First-principles data

When C6H12N2S4Sn (space group C2/c) is calculated with r²SCAN+rVV10, the formation enthalpy is -0.16 eV/atom.
We ran hybrid DFT (HSE06) on CaLaCo₄As₄ (space group P4/mmm) and found that its formation enthalpy is -0.66 eV/atom.
We ran DFT (r2SCAN) on TlTe₂ (space group C2/m) and found that its formation enthalpy is -0.11 eV/atom.
When Co₅Al₄Si (space group P4/mmm) is calculated with hybrid DFT (HSE06) (remark: doubtful), the formation enthalpy is -0.50 eV/atom.
When MgPbSn₂Se₄ (space group P2/m) is calculated with DFT (LDA) (remark: doubtful: it includes the strain energy of another functional's geometry), the formation enthalpy is -0.60 eV/atom.
We ran hybrid DFT (HSE06) on V₂RhPt (space group P4/mmm) and found that its formation enthalpy is -0.57 eV/atom.
When Ba2CoNiSb2 (space group P-6m2) is calculated with DFT (r2SCAN) (remark: doubtful), the formation enthalpy is -0.57 eV/atom.
We ran DFT (PBEsol) on PbZnSSe (space group P6₃mc) and found that its formation enthalpy is -0.46 eV/atom.
When MgNb₂O₆ (space group P-31m) is calculated with DFT (r2SCAN), the formation enthalpy is -2.94 eV/atom. When MgNb2O6 (Pbcn) is measured, the formation enthalpy is -2576 kJ/mol (powder, DSC heat of reaction of MgO with Nb2O5).
When Si₂H₂Cl₄ (space group P2₁/c) is calculated with rMS-RPBEl (remark: doubtful: it includes the strain energy of another functional's geometry), the formation enthalpy is -0.69 eV/atom.
When Na2BeGeSb2 (space group P3m1) is calculated with PET-OMAD-S (machine-learned potential), the formation enthalpy is -0.17 eV/atom.
When LaYMnRh₂ (space group Pmmm) is calculated with DFT (r2SCAN), the formation enthalpy is -0.67 eV/atom.
When MgZrGa₆ (space group C2/m) (C2/m-type ordering) is calculated with PET-OMAD-S (machine-learned potential), the formation enthalpy is -0.31 eV/atom.
We ran DFT (PBEsol) on Ca₂AsH (space group P4/nmm) and found that its formation enthalpy is -0.98 eV/atom.
We ran RPA@r²SCAN on VAu (space group P4/mmm) (remark: not the ground state; doubtful) and found that its formation enthalpy is 0.04 eV/atom.
We ran WC on MnNi₂Al₃ (space group P4/mmm) (remark: doubtful: it includes the strain energy of another functional's geometry) and found that its formation enthalpy is -0.52 eV/atom.
We ran MS-PBEl on Ta2MoWN2 (space group P21/m) (remark: doubtful: it includes the strain energy of another functional's geometry) and found that its formation enthalpy is -0.65 eV/atom.
We ran WC on Li₃MoO₃F₃ (space group R3) (remark: doubtful: it includes the strain energy of another functional's geometry) and found that its formation enthalpy is -2.58 eV/atom.
When AlSe₂ (space group P-3m1) is calculated with OFR2 (remark: doubtful: it includes the strain energy of another functional's geometry), the formation enthalpy is -0.58 eV/atom.
When HfZrTaNbSn₂ (space group Ama2) is calculated with r²SCAN+SOC, the formation enthalpy is -0.38 eV/atom.
When Sr₃Ga₂As₄ (space group C2/m) is calculated with hybrid DFT (HSE06) (remark: doubtful: it includes the strain energy of another functional's geometry), the formation enthalpy is -0.95 eV/atom.
When SnGaF₅ (space group Immm) is calculated with optB88-vdW (remark: doubtful: it includes the strain energy of another functional's geometry), the formation enthalpy is -2.68 eV/atom.
When BaSeP₂O₈ (space group C2/m) is calculated with MACE-MPA-0 (machine-learned potential), the formation enthalpy is -2.16 eV/atom.
When Pb₂ZnS₂Se (space group Cmc2₁) is calculated with DFT (LDA) (remark: doubtful: it includes the strain energy of another functional's geometry), the formation enthalpy is -0.47 eV/atom.
We ran rVV10 on HfVS₂Se₂ (space group P-3m1) and found that its formation enthalpy is -1.14 eV/atom.
We ran DFT (PBEsol) on LaBiCu₂O₄ (space group P-3m1) and found that its formation enthalpy is -1.61 eV/atom.
We ran vdW-DF-C09 on CSe₂ (space group Pa-3) (remark: doubtful: it includes the strain energy of another functional's geometry) and found that its formation enthalpy is 1.47 eV/atom.
When RbCrSnSe₄ (space group P1) (P1 chemical order, 56% hetero-pairs) is calculated with DFT (r2SCAN), the formation enthalpy is -0.88 eV/atom.
We ran hybrid DFT (HSE06) on Na₂LiCoH₆ (space group P-3m1) and found that its formation enthalpy is -0.34 eV/atom.
We ran DFT (r2SCAN) on LaCu₃P₂ (space group P-3m1) and found that its formation enthalpy is -0.67 eV/atom.
When C₁₂H₁₂Cl₄CuN₂ (space group P-1) is calculated with DFT (r2SCAN) (remark: doubtful: it includes the strain energy of another functional's geometry), the formation enthalpy is -0.24 eV/atom.
When Hf4SnS8Te2 (space group P3m1) is calculated with DFT (PBEsol) (remark: doubtful: it includes the strain energy of another functional's geometry), the formation enthalpy is -1.25 eV/atom.